Computed values

Compound & Space group & System & Theory & Remark & Calculated band gap [eV] & experiment \\
\hline
Pb$_{2}$Cd$_{5}$Se$_{7}$ & R3m, No. 160 & - & TASK & - & 1.98 & - \\
CoRu$_{7}$ & Fm$\bar{3}$m, No. 225 & +1.6% (001) biaxial strain, out-of-plane dimension fixed & HSE12 & - & 0.00 & - \\
Rb$_{2}$O$_{8}$IBr & I$\bar{4}$m2, No. 119 & 5 GPa & HSE06 & - & 4.71 & - \\
Sn$_{3}$HgPb$_{2}$S$_{6}$ & C2/m, No. 12 & - & HSE06 & - & 0.63 & - \\
alpha-TeVO4 & P21/c & +1% biaxial strain in the (100) plane & HSEsol & - & 2.43 & - \\
CuMnLi$_{14}$O$_{9}$ & P3, No. 143 & biaxial ε$_{∥}$ = +3%, (0001) plane & HSE06 & doubtful & 0.97 & - \\
GaCoSc$_{2}$Ge & C2/m, No. 12 & - & PBEsol+DMFT & - & 0.00 & - \\
SnGe3P4 & C2/m & - & HSE12s & - & 0.21 & - \\
AlNiLa$_{2}$O$_{6}$ & R$\bar{3}$, No. 148 & ferromagnetic & HSE06 & - & 0.00 & - \\
Ni$_{2}$Pt$_{2}$PdMn & P2/m, No. 10 & - & TM & - & 0.00 & - \\
C6H4F4Br2N2 & P-1 & - & mTASK & - & 4.48 & - \\
nickel tantalate & Cmmm, No. 65 & - & mBJ & not the ground state & 2.62 & - \\
wurtzite GaP & P63mc & +4.5% shear strain between [1-100] and [0001] & r²SCAN & - & 1.56 & GaP (P63mc): band gap 2.19 eV (nanostructure, film, 10 K, photoluminescence excitation) \\
C$_{8}$H$_{8}$OS$_{2}$ & P$\bar{1}$, No. 2 & biaxial ε$_{∥}$ = +0.5%, (001) plane & GW (G₀W₀@r2SCAN) & - & 3.98 & - \\
Zn$_{4}$AgSc & P6$_{3}$mc, No. 186 & - & HISS & - & 0.00 & - \\
SrPbPBr & R3m, No. 160 & +0.5% [1$\bar{1}$00] uniaxial strain & rev-vdW-DF2 & - & 1.39 & - \\
PdGeS$_{4}$ & P2/m, No. 10 & - & optPBE-vdW & doubtful: the gap is so narrow that the bands may be crossed or inverted & 0.10 & - \\
TaZnCd2In3 & C2/m & - & HSE06 & - & 0.00 & - \\
Cd2Ta2O7 & C2/m & on the lattice of Ca2Ta2O7 & M05-2X & - & 7.84 & unstrained Cd2Ta2O7 (Fd-3m): band gap 3.35 eV \\
CaHgZnSi2 & I-4m2 & - & HISS & - & 0.00 & - \\
InAl$_{3}$Ga$_{4}$As$_{6}$Sb$_{2}$ & Cm, No. 8 & +2.4% [100] uniaxial strain & r2SCANh & - & 1.03 & - \\
C2H2Cl4 & P21/c & at 1.5 GPa & PBEsol+D3(BJ) & - & 5.02 & - \\
Sn$_{2}$NiCu$_{2}$Ag$_{3}$ & R3m, No. 160 & 12 GPa & r²SCAN & - & 0.00 & - \\
PoBiBr & P3m1, No. 156 & +3% [11$\bar{2}$0] uniaxial strain & rev-vdW-DF2 & - & 0.56 & - \\
Ti6IrBi & Pm-3 & at 6 GPa & GGA-PBEsol & - & 0.00 & - \\
Pb$_{9}$Sn$_{2}$Si$_{5}$ & R3m, No. 160 & - & r²SCAN & - & 0.00 & - \\
TaCa$_{2}$O$_{3}$ & Immm, No. 71 & 16 GPa & revTPSS & - & 0.00 & - \\
Ga$_{2}$Al$_{4}$IrCe & P4/mmm, No. 123 & shear strain of +4.5% between the [110] and [001] directions & HSE06 & - & 0.00 & - \\
L10 GaNi$_{2}$Fe & I4/mmm, No. 139 & - & r²SCAN & doubtful: it relaxed to a cell whose proportions differ from the given one's by over 8% & 0.00 & - \\
RhAgCs$_{2}$Cl$_{6}$ & Fm$\bar{3}$m, No. 225 & - & OFR2 & - & 0.70 & - \\
BiSnTe$_{3}$ & P$\bar{3}$1m, No. 162 & - & r2SCAN+D3(BJ) & - & 0.28 & - \\
SnGeS$_{3}$ & - & free-standing 2D crystal, +3% in-plane biaxial strain & BLYP & - & 1.93 & - \\